Calculated properties

Sc2ZrTiAg8 (space group I4/mmm) | AM05 | net magnetic moment μ 0.1 Bohr magnetons per atom
ordered Mg0.5Cd0.5O (space group R-3m) | vdW-DF-cx | calculated direct gap Eg,dir 1.762 eV
AgMo6Ni (space group Pm-3) | hybrid DFT (HSE06) | formation energy per atom 0.3 eV atom⁻¹
Gd6O12Te (space group R-3) | hybrid DFT (HSE06) | maximum atom-resolved spin moment 6.917 μB
Br4Cl2Rb2Zr (space group C2/m), ε_[010] = +2%, uniaxial | DFT (r2SCAN) | average ε∞ 3.124 | n∞ (orientational average) 1.768
β-gold monoselenide (space group C2/m), ε_[001] = +1.5%, uniaxial | r²SCAN+D3(BJ)-ATM+SOC | atomic volume 24 A^3/atom [observed: unstrained AuSe (C2/m): volume 23.02 Å³/atom (diffraction)]
rock-salt ScSe (space group Fm-3m), +0.75% biaxial strain in the (110) plane | WC+SOC | calculated band gap 0.0 eV
antiperovskite InNSc3 (space group Pm-3m), ε_[110] = -2.4%, uniaxial | PET-OMat-S (machine-learned potential) | atomic volume 18 A^3/atom [observed: unstrained InNSc3 (Pm-3m): volume 17.60 Å³/atom (diffraction)]
N8Sc5Y3 (space group P4mm) | DFT (PBEsol) | min. optical phonon freq. at Γ (imag. as negative) 61.70 cm⁻¹
ordered AlP0.5As0.5 (space group P3m1) | DFT (r2SCAN) | min. optical phonon freq. at Γ (imag. as negative) 94.39 cm⁻¹ | Tr(κL)/3 at 300 K 61.14 W m-1 K-1 | lattice thermal conductivity perpendicular to the c axis at 300 K 68.03 W m-1 K-1 | κL,c(300 K) 47.38 W m-1 K-1 | direction-averaged lattice contribution to the thermal conductivity at 300 K with every element isotopically pure 61.14 W m-1 K-1
Mo5Ta (space group P2/m), ε_[100] = +2%, uniaxial | r²SCAN-L | mean density of states in a window of roughly ±0.2 eV centred on EF 0.519 states/eV per atom | strain energy 5.316 meV/atom | stress along the uniaxial loading direction (positive for tension) 5.263 GPa
CuGe2P3 (space group Imm2) | DFT (PBEsol) | mean density of states in a window of roughly ±0.2 eV centred on EF 0.082 states/eV per atom | Hill-averaged shear modulus GH 51.68 GPa | Hill-averaged Young's modulus 129.8 GPa | Poisson's ratio from the Hill-averaged bulk and shear moduli 0.255 | polycrystalline longitudinal sound velocity 5.983 km/s | polycrystalline transverse sound velocity 3.429 km/s
ZrTi2Se6 (space group P-3m1), -2.4% uniaxial strain along [1-100] | DFT-LDA | mean density of states in a window of roughly ±0.2 eV centred on EF 0.290 states/eV per atom
CaI4Li2 (space group C2/m) | hybrid DFT (HSE06) | calculated band gap 5.1 eV
silver aluminum telluride (AgAlTe2) (space group Pmn21), +0.8% isotropic strain within the (100) plane | DFT (r2SCAN) (remark: without LO-TO splitting) | highest optical phonon frequency at Γ 356 cm⁻¹
vanadium pentoxide (V2O5) (space group P-1), ε_[100] = -1%, uniaxial | HSE06+D3(BJ) (remark: without LO-TO splitting) | highest optical phonon frequency at Γ 1096 cm⁻¹ [observed: unstrained V2O5 (layered V2O5 (PDF 41-1426), Pmmn): highest zone-centre phonon 996 cm⁻¹ (powder, operando Raman spectroscopy)]
silicon tetrachloride (SiCl4) (space group I-42m) | r²SCAN+D3(BJ) | atomic volume 28 A^3/atom
Al4MoNb7 (space group I4/mmm) | SevenNet-l3i5 (machine-learned potential) (remark: doubtful: it relaxed to a cell whose proportions differ from the given one's by over 8%) | atomic volume 17 A^3/atom
BaMgAsF (space group P4/nmm) | TM | calculated band gap 1.6 eV
Ti3W5 (space group Cmmm) | SCAN+rVV10 | calculated band gap 0.0 eV
KN2P (space group Fd-3m) | MACE-MPA-0 (machine-learned potential) | atomic volume 13 A^3/atom
Sc2IrCo (space group Fm-3m) | DFT (PBEsol) | mean density of states in a window of roughly ±0.2 eV centred on EF 0.348 states/eV per atom | ⟨vF⟩ 4.606 10⁵ m/s | spin polarization P close to the Fermi level 33.87 % | maximum atom-resolved spin moment 0.389 μB | Drude ħω_p (rms average over x, y and z) 3.834 eV | directionally averaged resistivity–mean free path product 19.03 10⁻¹⁶ Ω m²
ordered MoSSe0.5Te0.5 (space group Cm), +1% isotropic strain within the (100) plane | PET-OMAD-S+D3(BJ) (machine-learned potential) | min. optical phonon freq. at Γ (imag. as negative) 115.8 cm⁻¹
Se2SnTe2Zn2 (space group P2) | PET-MAD-S 1.6 (machine-learned potential) | polycrystalline transverse sound velocity 1.973 km/s | θD from the mean sound velocity 212.7 K
SnZr3 (space group Pmmn) | DFT (PBEsol) | formation energy per atom -0.4 eV atom⁻¹
Ca2CuZn6 (space group P-3m1) | DFT (PBEsol) | atomic volume 17 A^3/atom
BaLaNO (space group R3m), +0.5% isotropic strain within the (10-10) plane | TM | strain energy 0.203 meV/atom | average of the two in-plane principal stresses (tension taken as positive) 0.510 GPa
Cu2GaIr (space group P4/mmm) | DFT (r2SCAN) | mean density of states in a window of roughly ±0.2 eV centred on EF 0.269 states/eV per atom | ⟨vF⟩ 6.623 10⁵ m/s
polar orthorhombic hafnium oxide (space group Pca21), -2% isotropic strain within the (001) plane | r²SCAN0 | calculated direct gap Eg,dir 7.281 eV [observed: unstrained HfO2 (monoclinic, P21/c): smallest direct gap 5.61 eV (powder, 300 K, diffuse reflectance)]
Ca4Ni (space group Pm-3m) | MACE-MPA-0 (machine-learned potential) | atomic volume 35 A^3/atom
ordered AlP0.25As0.75 (space group R3m), +1% isotropic strain within the (0001) plane | DFT (r2SCAN) (remark: without LO-TO splitting) | highest optical phonon frequency at Γ 439 cm⁻¹
tetragonal strontium carbide, -3% isotropic strain within the (001) plane | PBEsol+D3(BJ) | calculated direct gap Eg,dir 1.918 eV